When MAX-phase AlTi2N is calculated with DFT (PBEsol), the formation energy is -1.3 eV per atom.
We ran DFT (PBE) on Cs2PbSnCl6 (P4/m) (remark: doubtful: it includes the strain energy of another functional's geometry) and found that its formation energy is -1.5 eV per atom.
We ran DFT (PBEsol) on LuYLa2O6 (P3m1) (remark: doubtful: it includes the strain energy of another functional's geometry) and found that its formation energy is -3.5 eV per atom.
We ran SevenNet-l3i5 (machine-learned potential) on TaAsP (P2/m) and found that its formation energy is -0.5 eV per atom.
When ZrSiO4 (F-43m) is calculated with MACE-MPA-0+D3(BJ) (machine-learned potential), the formation energy is -3.0 eV per atom. In experiments on ZrSiO4 (zircon, I41/amd), the formation enthalpy is -2034.2 kJ/mol (298 K).
We ran r²SCAN+D3(BJ) on MoSe2 (P2_1/m) and found that its formation energy is -0.6 eV per atom. Experimentally, MoSe2 (P63/mmc) has a formation enthalpy of -234.4 kJ/mol, or -0.8098 eV/atom (298 K, fluorine combustion calorimetry).
When tetragonal FeTe (P4/nmm) is calculated with SevenNet-l3i5 (machine-learned potential) (remark: doubtful: it includes the strain energy of another functional's geometry), the formation energy is -0.1 eV per atom.
We ran MACE-MPA-0 (machine-learned potential) on Cd4YSbSO3 (P4mm) and found that its formation energy is -1.1 eV per atom.
We ran DFT (PBE) on GdFeO3-type TiYO3 and found that its formation energy is -3.2 eV per atom.
When Pb4Te3S (Pm-3m) is calculated with PET-OMat-S (machine-learned potential), the formation energy is -0.4 eV per atom.
We ran DFT (PBEsol) on Ba2CaWO6 (I4/m) and found that its formation energy is -2.9 eV per atom.
When Sn2Ge2SeTe3 (Cm) is calculated with DFT-LDA (remark: doubtful: it includes the strain energy of another functional's geometry), the formation energy is -0.2 eV per atom.
When Bi2O2Se (I4/mmm) is calculated with DFT (PBE), the formation energy is -1.0 eV per atom. As measured, it has a formation enthalpy of -437.7 kJ/mol, or -0.9072 eV/atom (298 K, temperature dependence of measured decomposition pressure).
We ran r2SCAN meta-GGA on Ge3Sn3Si2 (Cm) (remark: doubtful: it includes the strain energy of another functional's geometry) and found that its formation energy is 0.1 eV per atom.
We ran PET-MAD-S 1.6 (machine-learned potential) on AlAg3Cu2 (P2/m) and found that its formation energy is 0.1 eV per atom.
When Al5Ni2 (C2/m) is calculated with r2SCAN meta-GGA (remark: doubtful: it includes the strain energy of another functional's geometry), the formation energy is -0.3 eV per atom.
When TaSrNO2 (Pmc2_1) is calculated with DFT (PBEsol), the formation energy is -2.5 eV per atom.
We ran DFT (PBE) on Ni8PtPdCo4 (P2/m) and found that its formation energy is 0.1 eV per atom.
We ran DFT-LDA on GaAl3Cd2Se8 (C2) (remark: doubtful: it includes the strain energy of another functional's geometry) and found that its formation energy is -0.7 eV per atom.
When HfTi3N4 (C2/m) is calculated with PET-OMAD-S (machine-learned potential), the formation energy is -1.9 eV per atom.
We ran vdW-DF-cx on NiTi2HfSi4 (Pm) (remark: doubtful: it includes the strain energy of another functional's geometry) and found that its formation energy is -0.6 eV per atom.
We ran RPBE on Sn2Si4C5Ge (Cm) (remark: doubtful: it includes the strain energy of another functional's geometry) and found that its formation energy is 0.4 eV per atom.
When beta-TeO2 is calculated with revPBE+D3(BJ) (remark: doubtful: it includes the strain energy of another functional's geometry), the formation energy is -0.9 eV per atom. When it is measured, the formation enthalpy is -77.1 kcal/mol (tellurite).
We ran DFT (PBE) on CoRuSi2 (P2_1) and found that its formation energy is -0.6 eV per atom.
We ran DFT (PBEsol) on In3Ga2P3As2 (R3m) and found that its formation energy is -0.2 eV per atom.
When Sn2SSe (R-3m) is calculated with MS2 (remark: doubtful: it includes the strain energy of another functional's geometry), the formation energy is -0.4 eV per atom.
When Pd2CaAs2 (I4/mmm) is calculated with SCAN (remark: doubtful: it includes the strain energy of another functional's geometry), the formation energy is -0.8 eV per atom.
We ran MACE-MPA-0 (machine-learned potential) on WC (P6_3/mmc) and found that its formation energy is 0.0 eV per atom. When WC (hexagonal, P-6m2) is measured, the formation enthalpy is -9.1 kcal/mol.
We ran SevenNet-0 (machine-learned potential) on Fe2PtPd (Pmmm) and found that its formation energy is -0.2 eV per atom.
We ran PBE+D3(BJ) on a sheet of In2SeS (P63mc) (1 layer) and found that its formation energy is -0.5 eV per atom.
When ZrHfS4 (C2/m) is calculated with DFT (PBEsol) (remark: doubtful: it includes the strain energy of another functional's geometry), the formation energy is -1.7 eV per atom.
We ran DFT (PBEsol) on Ni2CoMn (Pmmm) (remark: not the ground state; doubtful) and found that its formation energy is 0.1 eV per atom.